First-principles data

crystal	symmetry	system	experimental value	theory	remark	result
orthorhombic Au₂GeO₃	#36	temperature: 300	-	Boltzmann equation in the hybrid HSE06	-	mean phonon thermal conductivity at 300 K from Boltzmann transport with the HSE06 hybrid functional 4.83 W/(m K); HSE06-BTE phonon thermal conductivity at 300 K, minimised over all directions 4.52 W/(m K); max/min LTC anisotropy at 300 K (DFT-HSE06 + BTE) 1.19; average phonon linewidth as a percentage of frequency at 300 K from a BTE calculation at the HSE06 level 2.32 %; HSE06 BTE fraction of phonon thermal conductivity arising from intermode tunneling at 300 K 2.90 %
cubic mercury beryllium telluride (Hg₃BeTe₄)	#215	temperature: 300	-	Boltzmann equation in the hybrid HSE06	-	mean phonon thermal conductivity at 300 K from Boltzmann transport with the HSE06 hybrid functional 1.46 W/(m K); HSE06-BTE phonon thermal conductivity at 300 K, minimised over all directions 1.46 W/(m K); max/min LTC anisotropy at 300 K (DFT-HSE06 + BTE) 1.00; average phonon linewidth as a percentage of frequency at 300 K from a BTE calculation at the HSE06 level 4.04 %
tetragonal magnesium mercury zinc selenide (Mg₂HgZn₂Se₅)	#119	temperature: 300	-	Boltzmann equation in the hybrid HSE06	-	mean phonon thermal conductivity at 300 K from Boltzmann transport with the HSE06 hybrid functional 3.05 W/(m K); HSE06-BTE phonon thermal conductivity at 300 K, minimised over all directions 1.30 W/(m K); max/min LTC anisotropy at 300 K (DFT-HSE06 + BTE) 3.02; average phonon linewidth as a percentage of frequency at 300 K from a BTE calculation at the HSE06 level 2.30 %; HSE06 BTE fraction of phonon thermal conductivity arising from intermode tunneling at 300 K 4.00 %
BaSe3	P-421m	temperature: 300	thermal conductivity = 1.07 W/(m K) (polycrystal, 295 K, total thermal conductivity of a semiconductor)	Boltzmann equation in the hybrid HSE06	-	mean phonon thermal conductivity at 300 K from Boltzmann transport with the HSE06 hybrid functional 0.87 W/(m K); HSE06-BTE phonon thermal conductivity at 300 K, minimised over all directions 0.80 W/(m K); max/min LTC anisotropy at 300 K (DFT-HSE06 + BTE) 1.13; average phonon linewidth as a percentage of frequency at 300 K from a BTE calculation at the HSE06 level 3.67 %; HSE06 BTE fraction of phonon thermal conductivity arising from intermode tunneling at 300 K 10.72 %
orthorhombic magnesium cadmium telluride (MgCd₂Te₃)	#44	temperature: 300, grain: 20	-	Boltzmann equation in the hybrid HSE06	-	mean phonon thermal conductivity at 300 K from Boltzmann transport with the HSE06 hybrid functional 5.46 W/(m K); HSE06-BTE phonon thermal conductivity at 300 K, minimised over all directions 5.08 W/(m K); max/min LTC anisotropy at 300 K (DFT-HSE06 + BTE) 1.15; average phonon linewidth as a percentage of frequency at 300 K from a BTE calculation at the HSE06 level 1.42 %; HSE06 BTE fraction of phonon thermal conductivity arising from intermode tunneling at 300 K 1.13 %; orientation-averaged phonon thermal conductivity at 300 K for a crystallite size of 20 nm, calculated with the HSE06 hybrid functional 1.2 W/(m K)
orthorhombic strontium lanthanum oxide (Sr₂La₂O₅)	#64	temperature: 300	-	Boltzmann equation in the hybrid HSE06	-	mean phonon thermal conductivity at 300 K from Boltzmann transport with the HSE06 hybrid functional 1.94 W/(m K); HSE06-BTE phonon thermal conductivity at 300 K, minimised over all directions 1.68 W/(m K); max/min LTC anisotropy at 300 K (DFT-HSE06 + BTE) 1.24; average phonon linewidth as a percentage of frequency at 300 K from a BTE calculation at the HSE06 level 5.40 %; HSE06 BTE fraction of phonon thermal conductivity arising from intermode tunneling at 300 K 29.06 %
cubic lead cadmium oxide (PbCd₆O₈)	#225	temperature: 300	-	Boltzmann equation in the hybrid HSE06	-	mean phonon thermal conductivity at 300 K from Boltzmann transport with the HSE06 hybrid functional 3.16 W/(m K); HSE06-BTE phonon thermal conductivity at 300 K, minimised over all directions 3.16 W/(m K); max/min LTC anisotropy at 300 K (DFT-HSE06 + BTE) 1.00; average phonon linewidth as a percentage of frequency at 300 K from a BTE calculation at the HSE06 level 6.94 %; HSE06 BTE fraction of phonon thermal conductivity arising from intermode tunneling at 300 K 15.63 %
monoclinic barium strontium cobalt nitride (BaSrCoN₂)	#12	temperature: 300	-	Boltzmann equation in the hybrid HSE06	without scattering by spins	mean phonon thermal conductivity at 300 K from Boltzmann transport with the HSE06 hybrid functional 1.51 W/(m K); HSE06-BTE phonon thermal conductivity at 300 K, minimised over all directions 1.24 W/(m K); max/min LTC anisotropy at 300 K (DFT-HSE06 + BTE) 1.49
tetragonal CuIn₂AsTe₂	#119	temperature: 300	-	Boltzmann equation in the hybrid HSE06	-	mean phonon thermal conductivity at 300 K from Boltzmann transport with the HSE06 hybrid functional 8.07 W/(m K); HSE06-BTE phonon thermal conductivity at 300 K, minimised over all directions 5.91 W/(m K); max/min LTC anisotropy at 300 K (DFT-HSE06 + BTE) 1.55; average phonon linewidth as a percentage of frequency at 300 K from a BTE calculation at the HSE06 level 1.35 %; HSE06 BTE fraction of phonon thermal conductivity arising from intermode tunneling at 300 K 0.82 %
tetragonal strontium silver oxide (Sr₅Ag₂O₈)	#139	temperature: 300	-	Boltzmann equation in the hybrid HSE06	-	mean phonon thermal conductivity at 300 K from Boltzmann transport with the HSE06 hybrid functional 4.02 W/(m K); HSE06-BTE phonon thermal conductivity at 300 K, minimised over all directions 3.76 W/(m K); max/min LTC anisotropy at 300 K (DFT-HSE06 + BTE) 1.20; average phonon linewidth as a percentage of frequency at 300 K from a BTE calculation at the HSE06 level 3.22 %; HSE06 BTE fraction of phonon thermal conductivity arising from intermode tunneling at 300 K 12.19 %
orthorhombic Si₂Te	#63	temperature: 300	-	Boltzmann equation in the hybrid HSE06+D3	without scattering by electrons	mean phonon thermal conductivity at 300 K from Boltzmann transport with the HSE06 hybrid functional 12.17 W/(m K); HSE06-BTE phonon thermal conductivity at 300 K, minimised over all directions 1.20 W/(m K); max/min LTC anisotropy at 300 K (DFT-HSE06 + BTE) 19.61
ZnBeTe2	I-42d	temperature: 300	-	Boltzmann equation in the hybrid HSE06	-	mean phonon thermal conductivity at 300 K from Boltzmann transport with the HSE06 hybrid functional 16.17 W/(m K); HSE06-BTE phonon thermal conductivity at 300 K, minimised over all directions 15.46 W/(m K); max/min LTC anisotropy at 300 K (DFT-HSE06 + BTE) 1.07; average phonon linewidth as a percentage of frequency at 300 K from a BTE calculation at the HSE06 level 0.49 %; HSE06 BTE fraction of phonon thermal conductivity arising from intermode tunneling at 300 K 0.85 %
tetragonal strontium copper oxide (SrCu₂O₂)	#141	temperature: 300	-	Boltzmann equation in the hybrid HSE06	-	mean phonon thermal conductivity at 300 K from Boltzmann transport with the HSE06 hybrid functional 2.28 W/(m K); HSE06-BTE phonon thermal conductivity at 300 K, minimised over all directions 2.20 W/(m K); max/min LTC anisotropy at 300 K (DFT-HSE06 + BTE) 1.11; average phonon linewidth as a percentage of frequency at 300 K from a BTE calculation at the HSE06 level 7.50 %; HSE06 BTE fraction of phonon thermal conductivity arising from intermode tunneling at 300 K 15.48 %
monoclinic NiAu₂GeO₄	#10	temperature: 300	-	Boltzmann equation in the hybrid HSE06	without scattering by spins	mean phonon thermal conductivity at 300 K from Boltzmann transport with the HSE06 hybrid functional 20.52 W/(m K); HSE06-BTE phonon thermal conductivity at 300 K, minimised over all directions 14.85 W/(m K); max/min LTC anisotropy at 300 K (DFT-HSE06 + BTE) 1.88
monoclinic calcium manganese oxide (Ca₂Mn₃O₈)	#12	temperature: 300	-	Boltzmann equation in the hybrid HSE06	without scattering by spins	mean phonon thermal conductivity at 300 K from Boltzmann transport with the HSE06 hybrid functional 16.51 W/(m K); HSE06-BTE phonon thermal conductivity at 300 K, minimised over all directions 11.81 W/(m K); max/min LTC anisotropy at 300 K (DFT-HSE06 + BTE) 1.74
GeCl	R-3m	temperature: 300	-	Boltzmann equation in the hybrid HSE06+D3	-	mean phonon thermal conductivity at 300 K from Boltzmann transport with the HSE06 hybrid functional 1.75 W/(m K); average phonon linewidth as a percentage of frequency at 300 K from a BTE calculation at the HSE06 level 7.10 %; HSE06 BTE fraction of phonon thermal conductivity arising from intermode tunneling at 300 K 6.00 %
rhombohedral ordered Mg₀.₈Zn₀.₂S	#160	temperature: 300	-	Boltzmann equation in the hybrid HSE06	-	mean phonon thermal conductivity at 300 K from Boltzmann transport with the HSE06 hybrid functional 17.03 W/(m K); HSE06-BTE phonon thermal conductivity at 300 K, minimised over all directions 10.37 W/(m K); max/min LTC anisotropy at 300 K (DFT-HSE06 + BTE) 1.96; average phonon linewidth as a percentage of frequency at 300 K from a BTE calculation at the HSE06 level 0.90 %; HSE06 BTE fraction of phonon thermal conductivity arising from intermode tunneling at 300 K 1.19 %
triclinic ruthenium molybdenum selenide (RuMo₂Se₄)	#2	temperature: 300	-	Boltzmann equation in the hybrid HSE06	-	mean phonon thermal conductivity at 300 K from Boltzmann transport with the HSE06 hybrid functional 9.91 W/(m K); HSE06-BTE phonon thermal conductivity at 300 K, minimised over all directions 8.82 W/(m K); max/min LTC anisotropy at 300 K (DFT-HSE06 + BTE) 1.22; average phonon linewidth as a percentage of frequency at 300 K from a BTE calculation at the HSE06 level 0.53 %; HSE06 BTE fraction of phonon thermal conductivity arising from intermode tunneling at 300 K 0.69 %
monoclinic lead niobium oxide (PbNb₂O₆)	#15	temperature: 300	-	Boltzmann equation in the hybrid HSE06	-	mean phonon thermal conductivity at 300 K from Boltzmann transport with the HSE06 hybrid functional 2.70 W/(m K); HSE06-BTE phonon thermal conductivity at 300 K, minimised over all directions 2.20 W/(m K); max/min LTC anisotropy at 300 K (DFT-HSE06 + BTE) 1.54; average phonon linewidth as a percentage of frequency at 300 K from a BTE calculation at the HSE06 level 2.84 %; HSE06 BTE fraction of phonon thermal conductivity arising from intermode tunneling at 300 K 17.78 %
monoclinic As₂Se₃	#14	temperature: 300	As2Se3 (amorphous): thermal conductivity = 0.205 W/(m K)	Boltzmann equation in the hybrid HSE06+D3	-	mean phonon thermal conductivity at 300 K from Boltzmann transport with the HSE06 hybrid functional 2.21 W/(m K); HSE06-BTE phonon thermal conductivity at 300 K, minimised over all directions 0.95 W/(m K); max/min LTC anisotropy at 300 K (DFT-HSE06 + BTE) 3.71; average phonon linewidth as a percentage of frequency at 300 K from a BTE calculation at the HSE06 level 0.99 %; HSE06 BTE fraction of phonon thermal conductivity arising from intermode tunneling at 300 K 4.02 %
monoclinic manganese chromium fluoride (MnCrF₅)	#15	temperature: 300	-	Boltzmann equation in the hybrid HSE06	without scattering by spins	mean phonon thermal conductivity at 300 K from Boltzmann transport with the HSE06 hybrid functional 2.23 W/(m K); HSE06-BTE phonon thermal conductivity at 300 K, minimised over all directions 1.42 W/(m K); max/min LTC anisotropy at 300 K (DFT-HSE06 + BTE) 2.23
rhombohedral lanthanum tungsten oxide (La₆WO₁₂)	#148	temperature: 300	-	Boltzmann equation in the hybrid HSE06	-	mean phonon thermal conductivity at 300 K from Boltzmann transport with the HSE06 hybrid functional 3.15 W/(m K); HSE06-BTE phonon thermal conductivity at 300 K, minimised over all directions 2.84 W/(m K); max/min LTC anisotropy at 300 K (DFT-HSE06 + BTE) 1.32; average phonon linewidth as a percentage of frequency at 300 K from a BTE calculation at the HSE06 level 3.00 %; HSE06 BTE fraction of phonon thermal conductivity arising from intermode tunneling at 300 K 13.93 %
sulvanite Cu₃NbSe₄	#215	temperature: 300	-	Boltzmann equation in the hybrid HSE06	-	mean phonon thermal conductivity at 300 K from Boltzmann transport with the HSE06 hybrid functional 4.51 W/(m K); HSE06-BTE phonon thermal conductivity at 300 K, minimised over all directions 4.51 W/(m K); max/min LTC anisotropy at 300 K (DFT-HSE06 + BTE) 1.00; average phonon linewidth as a percentage of frequency at 300 K from a BTE calculation at the HSE06 level 1.72 %; HSE06 BTE fraction of phonon thermal conductivity arising from intermode tunneling at 300 K 1.35 %
orthorhombic mercury beryllium telluride (Hg₂BeTe₃)	#36	temperature: 300	-	Boltzmann equation in the hybrid HSE06	-	mean phonon thermal conductivity at 300 K from Boltzmann transport with the HSE06 hybrid functional 1.31 W/(m K); HSE06-BTE phonon thermal conductivity at 300 K, minimised over all directions 1.13 W/(m K); max/min LTC anisotropy at 300 K (DFT-HSE06 + BTE) 1.35; average phonon linewidth as a percentage of frequency at 300 K from a BTE calculation at the HSE06 level 3.35 %
monoclinic MnBO₃	#15	temperature: 300	-	Boltzmann equation in the hybrid HSE06	without scattering by spins	mean phonon thermal conductivity at 300 K from Boltzmann transport with the HSE06 hybrid functional 14.84 W/(m K); HSE06-BTE phonon thermal conductivity at 300 K, minimised over all directions 6.50 W/(m K); max/min LTC anisotropy at 300 K (DFT-HSE06 + BTE) 3.20
monoclinic Ag₂ZnSiS₄	#7	temperature: 300	-	Boltzmann equation in the hybrid HSE06	-	mean phonon thermal conductivity at 300 K from Boltzmann transport with the HSE06 hybrid functional 0.809 W/(m K); HSE06-BTE phonon thermal conductivity at 300 K, minimised over all directions 0.75 W/(m K); max/min LTC anisotropy at 300 K (DFT-HSE06 + BTE) 1.15; average phonon linewidth as a percentage of frequency at 300 K from a BTE calculation at the HSE06 level 4.17 %; HSE06 BTE fraction of phonon thermal conductivity arising from intermode tunneling at 300 K 15.04 %
monoclinic barium zinc phosphide (Ba₃Zn₂P₄)	#12	temperature: 300	-	Boltzmann equation in the hybrid HSE06	-	mean phonon thermal conductivity at 300 K from Boltzmann transport with the HSE06 hybrid functional 1.97 W/(m K); HSE06-BTE phonon thermal conductivity at 300 K, minimised over all directions 1.57 W/(m K); max/min LTC anisotropy at 300 K (DFT-HSE06 + BTE) 1.56; average phonon linewidth as a percentage of frequency at 300 K from a BTE calculation at the HSE06 level 3.08 %; HSE06 BTE fraction of phonon thermal conductivity arising from intermode tunneling at 300 K 6.47 %
epsilon-FeSi	#198	temperature: 300	thermal conductivity = 10.13 W/(m K) (293 K)	Boltzmann equation in the hybrid HSE06	-	mean phonon thermal conductivity at 300 K from Boltzmann transport with the HSE06 hybrid functional 34.11 W/(m K); HSE06-BTE phonon thermal conductivity at 300 K, minimised over all directions 34.11 W/(m K); max/min LTC anisotropy at 300 K (DFT-HSE06 + BTE) 1.00; average phonon linewidth as a percentage of frequency at 300 K from a BTE calculation at the HSE06 level 0.29 %; HSE06 BTE fraction of phonon thermal conductivity arising from intermode tunneling at 300 K 0.37 %
1:2 ordered perovskite Ba₃MgTa₂O₉	-	temperature: 300	-	Boltzmann equation in the hybrid HSE06	-	mean phonon thermal conductivity at 300 K from Boltzmann transport with the HSE06 hybrid functional 5.61 W/(m K); HSE06-BTE phonon thermal conductivity at 300 K, minimised over all directions 5.04 W/(m K); max/min LTC anisotropy at 300 K (DFT-HSE06 + BTE) 1.17; average phonon linewidth as a percentage of frequency at 300 K from a BTE calculation at the HSE06 level 1.75 %; HSE06 BTE fraction of phonon thermal conductivity arising from intermode tunneling at 300 K 8.10 %
cubic titanium vanadium oxide (TiV₂O₄)	#227	temperature: 300	-	Boltzmann equation in the hybrid HSE06	without scattering by spins	mean phonon thermal conductivity at 300 K from Boltzmann transport with the HSE06 hybrid functional 29.17 W/(m K); HSE06-BTE phonon thermal conductivity at 300 K, minimised over all directions 29.17 W/(m K); max/min LTC anisotropy at 300 K (DFT-HSE06 + BTE) 1.00
tetragonal In₂GeSe	#122	temperature: 300	-	Boltzmann equation in the hybrid HSE06	-	mean phonon thermal conductivity at 300 K from Boltzmann transport with the HSE06 hybrid functional 5.80 W/(m K); HSE06-BTE phonon thermal conductivity at 300 K, minimised over all directions 5.61 W/(m K); max/min LTC anisotropy at 300 K (DFT-HSE06 + BTE) 1.05; average phonon linewidth as a percentage of frequency at 300 K from a BTE calculation at the HSE06 level 1.45 %; HSE06 BTE fraction of phonon thermal conductivity arising from intermode tunneling at 300 K 1.87 %
ScAl3N4	Pmn21	temperature: 300	-	Boltzmann equation in the hybrid HSE06	-	mean phonon thermal conductivity at 300 K from Boltzmann transport with the HSE06 hybrid functional 61.97 W/(m K); HSE06-BTE phonon thermal conductivity at 300 K, minimised over all directions 53.23 W/(m K); max/min LTC anisotropy at 300 K (DFT-HSE06 + BTE) 1.28; average phonon linewidth as a percentage of frequency at 300 K from a BTE calculation at the HSE06 level 0.40 %; HSE06 BTE fraction of phonon thermal conductivity arising from intermode tunneling at 300 K 1.00 %